compound & space group & system & experiment & theory & remark & V/N [Å³/atom] \\
\hline
Cd$_{3}$Zn$_{3}$SSe$_{5}$ & P3m1 & - & - & GGA-PBE & - & 26.0 \\
rutile NbO$_{2}$ & P4$_{2}$/mnm & - & NbO2 (I41/a): volume = 11.69 Å³/atom (diffraction) & RPBE & - & 12.2 \\
molybdenum cobalt boride (MoCo$_{2}$B$_{4}$) & Immm & -3% biaxial strain in the (010) plane & unstrained MoCo2B4 (Immm): volume = 8.34 Å³/atom (diffraction) & GGA-PBEsol & - & 7.7 \\
Ru-Al compound RuAl$_{2}$ & I4/mmm & at 8 GPa & - & MACE-MPA-0 (machine-learned potential) & - & 13.2 \\
SnW2MoS8 & P3m1 & -3% uniaxial strain along [11-20] & - & PBE+D3(BJ) & - & 18.1 \\
lead zirconium titanium oxide (Pb$_{3}$ZrTi$_{2}$O$_{9}$) & Cmmm & - & - & r²SCAN & - & 13.0 \\
Hf-Fe compound HfFe$_{2}$ & Fd$\bar{3}$m & - & - & r²SCAN & - & 14.5 \\
Al2Mn & Fm-3m & - & - & GGA-PBEsol & - & 16.7 \\
hafnium molybdenum oxide (HfMoO$_{5}$) & Pm & - & - & GGA-PBE & - & 13.9 \\
L1₀-ordered AuAg & - & -1.5% uniaxial strain along [100] & - & PBE+D3(BJ) & - & 16.9 \\
barium calcium ruthenium oxide (BaCaRuO$_{4}$) & I4mm & -2% biaxial strain in the (001) plane & - & GGA-PBEsol & - & 13.2 \\
Ga$_{2}$PAs & F$\bar{4}$3m & - & - & GFN1-xTB (tight binding) & - & 23.2 \\
potassium lanthanum oxide (KLaO$_{2}$) & R$\bar{3}$m & +2.4% biaxial strain in the (10-10) plane & unstrained KLaO2 (R-3m): volume = 18.49 Å³/atom (diffraction) & GGA-PBE & - & 19.7 \\
lead zirconium titanium oxide (Pb$_{2}$ZrTiO$_{6}$) & P4/mmm & at 7.5 GPa & - & GGA-PBE & - & 13.0 \\
Pb6S3SeTe2 & P3m1 & - & - & PET-OMat-S (machine-learned potential) & doubtful: it relaxed to a cell whose proportions differ from the given one's by over 8% & 38.5 \\
Ti-Cu-Al compound TiCuAl$_{2}$ & P4/mmm & - & - & EAM (force field) & doubtful: it relaxed to a cell whose proportions differ from the given one's by over 8% & 15.8 \\
CoZnO2 & R-3m & started as R-3m & - & GGA-PBEsol & - & 9.4 \\
Ir-Co compound IrCo$_{3}$ & R$\bar{3}$m & - & - & GGA-PBE & - & 12.1 \\
In$_{4}$Ga$_{4}$SSe$_{7}$ & P3m1 & - & - & PET-OMAD-S+D3(BJ) (machine-learned potential) & - & 24.7 \\
GaAlSbBi & P3m1 & -1.5% biaxial strain in the (0001) plane & - & GGA-PBE & - & 30.9 \\
tantalum niobium oxide (TaNbO$_{4}$) & Cmmm & - & - & SevenNet-l3i5 (machine-learned potential) & - & 12.2 \\
L12 TaIr$_{3}$ & - & - & volume = 14.67 Å³/atom (diffraction) & PET-OMat-S (machine-learned potential) & - & 15.1 \\
Na-Zn-Cd compound Na$_{6}$ZnCd$_{2}$ & C2/m & - & - & GGA-PBE & - & 28.8 \\
Li2SnV3O8 & Cc & - & - & PBE+U & - & 10.9 \\
indium telluride (InTe) & C2/m & - & InTe (Fm-3m): volume = 29.22 Å³/atom (diffraction) & PBE+D3(BJ) & - & 30.5 \\
c-HfO$_{2}$ & - & - & volume = 11.15 Å³/atom (diffraction) & MS2 & - & 10.6 \\
Au & I4/mmm & - & Au (Fm-3m): volume = 16.96 Å³/atom (diffraction) & RPBE & doubtful: it relaxed to a cell whose proportions differ from the given one's by over 8% & 18.7 \\
LiBaBiTeO$_{6}$ & F$\bar{4}$3m & - & - & r²SCAN & - & 12.7 \\
Y-Ag-Ga compound Y$_{2}$AgGa & P4/mmm & - & - & LAK & - & 24.6 \\
lithium tantalum niobium oxide (Li$_{2}$TaNbO$_{6}$) & R$\bar{3}$ & - & - & GGA-PBEsol & - & 10.7 \\
barium hafnium oxide (Ba$_{2}$HfO$_{4}$) & I4/mmm & at 4 GPa & - & GGA-PBEsol & - & 16.1 \\
zinc-blende HfN & - & +1% biaxial strain in the (110) plane & unstrained HfN (Fm-3m): volume = 11.53 Å³/atom (diffraction) & GGA-PBEsol & - & 14.7 \\